{"formula": "Se4TaTi", "sg": "No. 164", "xc": "rev-vdW-DF2", "density [g/cm³]": 6.971, "mean distance to the nearest neighbour [Å]": 2.580, "lattice constant a [Å]": 3.495, "lattice constant c [Å]": 12.27, "mean distance from the Se site to its 3 nearest neighbours [Å]": 2.580}
{"formula": "BrCu", "case": "2D slab", "xc": "DFT (PBEsol)", "mean in-plane Young's modulus of the sheet [N/m]": 26.42}
{"formula": "AlInN2", "sg": "No. 156", "xc": "GW (G0W0@PBE)", "calculated band gap [eV]": 1.38, "experiment": "Al0.5In0.5N (alloy, wurtzite, P63mc): optical gap 2.56 eV (film, sputtered on sapphire, degenerate n-type 10^20-10^21 cm-3, Burstein-Moss shifted)"}
{"formula": "GeIr3LaSi", "sg": "No. 191", "case": "-4.5% biaxial strain parallel to (0001)", "xc": "DFT (PBEsol)", "volume [Å³ per atom]": 16.0}
{"formula": "Al2IrPt", "sg": "No. 123", "case": "+2% biaxial strain parallel to (001)", "xc": "DFT (PBE)", "remark": "without LO-TO splitting", "top optical phonon [cm⁻¹]": 377}
{"formula": "N4Si2Sn", "sg": "No. 74", "xc": "GFN1-xTB (tight binding)", "mean electron mass [electron masses]": 0.22}
{"formula": "NaTa2O5", "sg": "Cmmm", "xc": "DFT (PBEsol)", "volume [Å³ per atom]": 12.1}
{"formula": "L10 FeNi", "sg": "No. 123", "case": "uniaxial strain ∥ [001]: +1.5%", "xc": "DFT (LDA)", "remark": "without LO-TO splitting", "top optical phonon [cm⁻¹]": 303}
{"formula": "BiLi2NbO6", "sg": "No. 148", "xc": "DFT (PBE)", "elastic Debye temperature [K]": 517.3}
{"formula": "GaLiO2", "sg": "No. 65", "xc": "DFT (PBE)", "remark": "without LO-TO splitting", "top optical phonon [cm⁻¹]": 627}
{"formula": "SnC", "sg": "P63mc", "xc": "PET-OMat-S (machine-learned potential)", "volume [Å³ per atom]": 16.4}
{"formula": "GeSi3Ti4", "sg": "No. 65", "xc": "DFT (PBE)", "volume [Å³ per atom]": 15.0}
{"formula": "Co3NiSi8", "sg": "No. 12", "case": "+1.5% biaxial strain parallel to (100)", "xc": "DFT (PBE)", "volume [Å³ per atom]": 13.2}
{"formula": "Na4SSe", "sg": "P4/mmm", "case": "+2% biaxial strain in the (001) plane", "xc": "r²SCAN+D3(BJ)", "calculated band gap [eV]": 2.81}
{"formula": "GeO4Si", "sg": "No. 65", "xc": "DFT (LDA)", "lowest optical phonon at the zone centre (negative if imaginary) [cm⁻¹]": 181.3, "mean electronic relative permittivity": 3.842, "long-wavelength refractive index (mean over directions)": 1.960}
{"formula": "fct CoPt", "xc": "WC", "density of states within about 0.2 eV of the Fermi level [states/eV per atom]": 1.089, "mean Fermi velocity [10⁵ m/s]": 3.994, "spin polarisation near the Fermi level [%]": -60.31, "largest spin moment on one atom [μB]": 1.851, "experiment": "ordered moment 1.7 μB (for Co, on a powder)"}
{"formula": "Ru8Fe4B", "sg": "Fd-3m", "xc": "DFT (PBE)", "lattice constant a [Å]": 10.99}
{"formula": "orthorhombic LaO3Sc", "sg": "No. 62", "case": "-1.2% biaxial strain parallel to (001)", "xc": "MACE-MPA-0 (machine-learned potential)", "energy relative to the unstrained cell [meV/atom]": 3.132, "mean in-plane stress, positive in tension [GPa]": -3.148}
{"formula": "SZn", "sg": "No. 181", "xc": "GW (G0W0@PBE)", "calculated smallest direct gap [eV]": 2.800, "experiment": "SZn (sphalerite, F-43m): band gap 3.6 eV (at Γ)"}
{"formula": "C4HfY", "sg": "No. 47", "case": "-0.5% biaxial strain parallel to (001)", "xc": "PET-OMat-S (machine-learned potential)", "volume [Å³ per atom]": 10.4}
{"formula": "HfO4Sn", "sg": "No. 166", "case": "P = 15 GPa", "xc": "DFT (PBEsol)", "change in volume [%]": -5.442}
{"formula": "LiAlBr4", "sg": "P-4m2", "xc": "PET-OMat-S+D3(BJ) (machine-learned potential)", "remark": "without LO-TO splitting", "top optical phonon [cm⁻¹]": 317}
{"formula": "SnGeO4", "sg": "Cmmm", "case": "+1.5% uniaxial strain along [100]", "xc": "DFT (LDA)", "remark": "without LO-TO splitting", "top optical phonon [cm⁻¹]": 780}
{"formula": "CNNb2", "sg": "No. 12", "case": "uniaxial strain ∥ [100]: +3%", "xc": "DFT (r2SCAN)", "lattice constant a [Å]": 14.12, "lattice constant b [Å]": 3.131, "lattice constant c [Å]": 6.293, "density [g/cm³]": 7.813, "mean distance to the nearest neighbour [Å]": 2.181, "shortest distance from N to its first shell of neighbours [Å]": 2.151}